Computed values

* YInAlN3 (space group P4mm): GGA-PBEsol mean atomic volume 12.1 A^3/atom
* ZrWSe4 (space group P4/mmm): GGA-PBEsol mean atomic volume 20.9 A^3/atom
* TiNb2TaC4 (space group P2/m), -0.8% (010) biaxial strain: r²SCAN mean atomic volume 10.8 A^3/atom
* rock-salt magnesium oxide, +3% (001) biaxial strain: r²SCAN mean atomic volume 9.6 A^3/atom [experiment: unstrained MgO (Fm-3m): volume = 9.34 Å³/atom (diffraction)]
* Si3GeO8 (space group Pmmm): GGA-PBEsol mean atomic volume 8.3 A^3/atom
* WReO6 (space group P4/mmm): GGA-PBEsol mean atomic volume 13.6 A^3/atom
* Zn2SnGeN4 (space group Pc), -1% (010) biaxial strain: GGA-PBE mean atomic volume 12.7 A^3/atom
* hcp hafnium (space group P6_3/mmc): RPBE mean atomic volume 23.0 A^3/atom [experiment: volume = 22.38 Å³/atom (diffraction)]